First-principles data

According to DFT-PBE, ScInGa2Se6 in R3 has a calculated direct band gap of 0.679 eV. According to DFT (LDA), CrNbO2S2 in Cmmm has a D(E) averaged from about 0.2 eV below to about 0.2 eV above EF of 0.424 states/eV per atom, a spin polarization near the Fermi level of 44.32 % and a largest on-site spin moment of 2.537 μ_B. At the PBE+D3(BJ) level, Cd6PAs3 in R-3m shows an atomic volume of 25 Å³/atom. At the AM05+U level, strontium tin titanium oxide (Sr2SnTiO6) in P4/mmm (lattice fixed to that of Ba2SnTiO6) shows a calculated band gap of 1.9 eV. According to hybrid DFT (HSE06), lead hafnium ruthenium oxide (Pb2HfRuO6) in P4/mmm (at 6 GPa) has a calculated band gap of 0.0 eV. At the DFT-PBE level, lacunar spinel V4AlS8 in F-43m shows a net magnetization of 0.4 μ_B/atom. At the DFT (LDA) level, Li2PbSnS5 in P3m1 shows an atomic volume of 19 Å³/atom. According to DFT-PBE, cubic titanium disulphide (at 2 GPa) has an atomic volume of 19 Å³/atom. When TiS2 (C2/m) at ambient pressure is measured, the volume is 39.12 Å³/atom (diffraction). According to PBE+D3(BJ), MoReS3Se in P3m1 has a cell parameter a of 3.133 Å, a lattice constant c of 12.32 Å, a density ρ of 7.248 g/cm^3, a mean nearest-neighbour (NN) spacing of 2.417 Å, a shortest bond length from Re to its first coordination sphere of 2.363 Å and a longest center-to-vertex distance in the Re coordination polyhedron of 2.583 Å. At the DFT-PBE level, scandium orthoaluminate (ScAlO3) in R32 (uniaxially strained by +2.4% along [0001], zero transverse strain) shows an energy relative to the unstrained structure of 5.457 meV per atom and a uniaxial normal stress (compression negative) of 7.285 GPa. At the DFT-PBE level, titanium tin nitride (Ti5SnN6) in C2/m (ε_biax = +4.5% in the (001) plane, all other strains zero) shows a mean nearest-neighbour (NN) spacing of 2.186 Å, a shortest bond length from Ti to its first coordination sphere of 2.139 Å and a longest center-to-vertex distance in the Ti coordination polyhedron of 2.410 Å. At the DFT (r2SCAN) level, Si5Ge7 in C2 shows an atomic volume of 20 Å³/atom. At the PET-OMAD-S (machine-learned potential) level, W2NbGe2Si4 in C2/m shows a ΔEf of -0.4 eV atom⁻¹. At the DFT-PBE level, CoZnSn8 intermetallic in C222 shows a D(E) averaged from about 0.2 eV below to about 0.2 eV above EF of 0.479 states/eV per atom. At the PBE+SOC level, HfTaSnS6 in P3m1 (at 3 GPa) shows a D(E) averaged from about 0.2 eV below to about 0.2 eV above EF of 0.248 states/eV per atom. At the DFT-PBEsol level, Ge5SSe2Te2 in Cm (remark: doubtful: the gap is so narrow that the bands may be inverted) shows a hole eff. mass (directional harmonic avg.) of 0.079 m_e. At the rVV10 level, Tl2ClI in Amm2 shows an atomic volume of 36 Å³/atom. According to DFT-PBEsol, MgAg2 in Fd-3m has a cell parameter a of 7.670 Å, a density ρ of 7.067 g/cm^3, a mean nearest-neighbour (NN) spacing of 2.868 Å and a minimum distance from Ag to any other atom of 2.712 Å. At the PET-OMat-S (machine-learned potential) level, Zn5Se2Te3 in R3m shows an atomic volume of 27 Å³/atom. At the DFT (r2SCAN) level, GeSi3O8 in C2 shows an electron effective mass m* of 0.58 m_e. According to DFT-PBEsol, hexagonal lanthanum sesquioxide (ε_biax = -4.5% in the (11-20) plane, all other strains zero) (remark: doubtful) has an electron effective mass m* of 1.27 m_e. At the PET-OMat-S (machine-learned potential) level, tantalum tungsten molybdenum carbide (TaW2MoC4) in Amm2 shows a wavenumber of the lowest-lying optical phonon at the Brillouin zone centre (negative if imaginary) of 150.3 cm⁻¹. According to DFT-PBE, Pb2CGe in P63mc has an atomic volume of 26 Å³/atom. At the SevenNet-0 (machine-learned potential) level, Y4Bi2NbSbS14 in C2/m shows a ΔEf of -1.1 eV atom⁻¹. According to PBE+D3(BJ), TaW3Se5Te3 in Pm (+0.75% uniaxial strain parallel to [100]) has an energy relative to the unstrained structure of 0.590 meV per atom and a uniaxial normal stress (compression negative) of 1.153 GPa. At the DFT-PBEsol level, NaSb in F-43m shows a ΔEf of 0.7 eV atom⁻¹. When NaSb (P21/c) is measured, the formation enthalpy is -66.2 kJ/mol (at 298 K). According to RPBE, silver cadmium nickel selenide (Ag3CdNiSe4) in P-43m (magnetic ordering: ferromagnetic) has a D(E) averaged from about 0.4 eV below to about 0.4 eV above EF of 0.762 states/eV per atom, a spin polarization near the Fermi level of -24.47 % and a largest on-site spin moment of 0.980 μ_B. According to hybrid DFT (HSE06), Hf3ZrSe5Te3 in Pm has a calculated band gap of 0.0 eV. At the HSE06@PBE level, ZrSnHf2Si4O16 in Immm (-1.2% biaxial strain in the (001) plane) shows a calculated band gap of 4.1 eV. At the DFT-PBE level, Hf3ZrO8 in I-42m (+2% biaxial strain in the (001) plane) (remark: doubtful) shows a hole eff. mass (directional harmonic avg.) of 1.422 m_e. According to DFT (r2SCAN), cadmium zinc selenide (CdZn2Se3) in P3m1 (uniaxially strained by +1.5% along [11-20], zero transverse strain) has a hole eff. mass (directional harmonic avg.) of 0.359 m_e, an energy relative to the unstrained structure of 1.490 meV per atom and a uniaxial normal stress (compression negative) of 1.277 GPa. At the GLLB-SC level, palladous bromide (PdBr2) in C2/c (sheared by +3.6% between the [001] and [010] axes) shows a hole eff. mass (directional harmonic avg.) of 1.695 m_e.